At the SCAN level, the (10-10) surface of Ba2SrS3 (P-3m1) (3.8 Å film) shows a theoretical smallest direct gap of 1.886 eV. At the HISS level, the (001) facet of barium metatitanate (C2/c) (11.9 Å film) shows a theoretical smallest direct gap of 6.040 eV. Measurements on bulk BaTiO3 (P4mm) find a smallest direct gap of 3.05 eV (298 K, optical absorption). At the r²SCAN level, the (110) facet of Cs<sub>2</sub>RbScF<sub>6</sub> (Fm-3m) (13.2 Å film) shows a theoretical smallest direct gap of 6.467 eV. According to HSE06, Cs3RbK2Sb2 (No. 156) has a theoretical smallest direct gap of 0.978 eV and a hole mass (harmonic mean over directions) of 1.197 m_e. According to PBE0@PBE, the (11-20) facet of NaInSe<sub>2</sub> (R-3m) (6.0 Å film) has a theoretical smallest direct gap of 2.544 eV. According to HSE06, the (110) surface of SrSbS2I (P21/m) (16.8 Å film) (remark: doubtful: the cells may differ in a second way, such as a distortion that only some of them made, so their differences needn't come from the stated change) has a theoretical smallest direct gap of 2.788 eV. According to HISS+SOC, the (110) facet of Ga<sub>2</sub>SnTe (I-42d) (13.1 Å film) has a theoretical smallest direct gap of 1.151 eV. At the HSE06 level, the (001) surface of LiO (Pnma) (12.3 Å film) shows a theoretical smallest direct gap of 4.040 eV. In experiments on bulk LiO (P63/mmc), the optical gap is 3.0 eV (powder, 295 K, UV/Vis diffuse reflectance).